Compound & Space group & Case & experiment & Method & Remark & Result \\
\hline
rock salt HgS & - & - & - & DFT-PBEsol & - & N(E) within ~0.2 eV of E$_F$ 0.456 states/eV per atom; Fermi-surface average of v$_F$ 5.735 10⁵ m/s \\
ordered In$_{0.25}$Ga$_{0.75}$Se$_{0.25}$S$_{0.75}$ & P3m1 & - & - & PBE+D3(BJ) & - & V/N 23 Å³/atom \\
Au & - & - & volume 16.88 Å³/atom (293 K, diffraction) & RPBE & - & V/N 18 Å³/atom \\
Ru$_2$Ni & P-62m & - & - & DFT-PBE & - & N(E) within ~0.2 eV of E$_F$ 1.212 states/eV per atom \\
γ-Y$_2$Si$_2$O$_7$ & P2$_1$/c & - & - & DFT-PBEsol & - & calculated E$_g$ (direct) 5.028 eV \\
Ni$_2$Ge & P6$_3$/mmc & at the lattice parameters of Ni$_2$Si & - & DFT-PBEsol & - & nearest-neighbor distance averaged over all atoms 2.309 Å; average distance from the Ge site to its 11 nearest neighbors 2.447 Å \\
ZnGeN2 & R3m & - & - & DFT-PBE & - & cell length a 3.224 Å; lattice constant c 15.97 Å; crystal density 5.753 g/cm3; nearest-neighbor distance averaged over all atoms 1.892 Å \\
InVSe$_4$ & P3m1 & FM & - & PBE+D3(BJ) & - & N(E) within ~0.4 eV of E$_F$ 0.652 states/eV per atom; spin polarization near the Fermi level -9.67 %; largest atomic spin magnetic moment 0.940 Bohr magnetons \\
ordered Ga$_{0.5}$In$_{0.5}$N & R-3m & at the lattice parameters of GaScN$_2$ & - & DFT-PBEsol & without LO-TO splitting & ω$_{max}$(Γ) 620 cm-1 \\
PbZrO3 & P4mm & - & - & WC & - & min. optical phonon freq. at Γ (imag. as negative) -40.30 cm-1 \\
ordered CdS$_{0.75}$Se$_{0.25}$ & Cm & -4.5% isotropic strain within the (001) plane & - & DFT-PBE & - & calculated E$_g$ (direct) 0.763 eV \\
Ta$_2$VC$_3$ & I4/mmm & +0.75% isotropic strain within the (001) plane & - & DFT-PBEsol & - & V/N 11 Å³/atom \\
Ni6Ge2P & P-62m & - & - & SevenNet-l3i5 (machine-learned potential) & - & V/N 12 Å³/atom \\
Hf2N2ClBr & - & sheet & - & DFT-PBE & doubtful & IP 6.6 eV \\
Sn$_4$Ge$_2$Se$_3$Te$_3$ & P2/m & external pressure of 4 GPa & - & DFT (LDA) & - & V/N 25 Å³/atom \\
CaHfCd4Sb4 & P2/m & - & - & DFT-PBEsol & - & average distance from the Hf site to its 8 nearest neighbors 3.011 Å \\
phenacite-type Ge$_3$N$_4$ & - & - & - & DFT-r2SCAN & doubtful & directionally averaged hole effective mass (harmonic mean) 6.223 m₀ \\
1T-SnS$_2$ & - & +3% biaxial (0001) strain at constant perpendicular cell length & - & r2SCAN+D3(BJ) & - & strain energy per atom 19.97 meV per atom; mean in-plane stress σ$_∥$ (positive = tensile) 4.486 GPa \\
NbSe$_2$ & - & nanosheet, -1.5% in-plane biaxial strain & - & GFN1-xTB (tight binding) & - & min. optical phonon freq. at Γ (imag. as negative) 112.1 cm-1 \\
Al$_2$PI & P-6m2 & - & - & rev-vdW-DF2 & - & crystal density 3.253 g/cm3; nearest-neighbor distance averaged over all atoms 2.525 Å; cell length a 3.865 Å; lattice constant c 16.72 Å; average I-site bond length (first coordination sphere) 2.667 Å \\
SmPtGa3 & I-4m2 & - & - & DFT-PBEsol & not the ground state & N(E) within ~0.2 eV of E$_F$ 2.130 states/eV per atom; spin polarization near the Fermi level 78.86 %; largest atomic spin magnetic moment 5.574 Bohr magnetons \\
FeNiSi2O6 & R-3 & +2% biaxial strain in the (0001) plane, other dimensions held & - & DFT-PBE & - & N(E) within ~0.2 eV of E$_F$ 0.496 states/eV per atom; spin polarization near the Fermi level -100 %; largest atomic spin magnetic moment 3.730 Bohr magnetons; mean in-plane stress σ$_∥$ (positive = tensile) 6.057 GPa \\
NbW2 & P-3m1 & - & - & DFT-PBEsol & - & N(E) within ~0.2 eV of E$_F$ 0.810 states/eV per atom; Fermi-surface average of v$_F$ 5.699 10⁵ m/s \\
WMo2ReSe8 & P-6m2 & - & - & PBE+D3(BJ) & - & formation enthalpy -0.5 eV atom⁻¹ \\
K$_2$PdCl$_4$ & P4/mmm & +1.5% biaxial (001) strain at constant perpendicular cell length & - & PET-OMAD-S+D3(BJ) (machine-learned potential) & - & strain energy per atom 1.565 meV per atom; mean in-plane stress σ$_∥$ (positive = tensile) 0.602 GPa \\
TiS$_2$ & P-3m1 & - & - & GFN1-xTB (tight binding) & doubtful: it relaxed to a cell whose proportions differ from the given one's by over 8% & min. optical phonon freq. at Γ (imag. as negative) 223.4 cm-1 \\
CuAl$_5$ & R-3c & - & - & DFT-PBE & doubtful & N(E) within ~0.4 eV of E$_F$ 0.438 states/eV per atom \\
ScInO3 & R3c & +2.4% biaxial strain in the (0001) plane & - & PET-MAD-S 1.6 (machine-learned potential) & - & strain energy per atom 14.83 meV per atom; mean in-plane stress σ$_∥$ (positive = tensile) 7.935 GPa \\
MgSiO$_3$ & Cm & - & - & PBE+D3 & - & effective mass of electrons 0.39 m₀ \\
33R-SiC & - & -1% uniaxial strain parallel to [1-100] & unstrained SiC (α, P63mc): electron mass 0.6 m_e (averaged effective mass) & DFT (LDA) & - & effective mass of electrons 0.49 m₀ \\
Ni$_3$Cu$_3$Al$_2$ & R-3m & - & - & DFT-r2SCAN & - & N(E) within ~0.2 eV of E$_F$ 0.463 states/eV per atom \\
Pb$_2$Si$_3$ & Cm & at the lattice parameters of Sn$_2$Si$_3$ & - & DFT-PBE & - & calculated energy gap 0.0 eV \\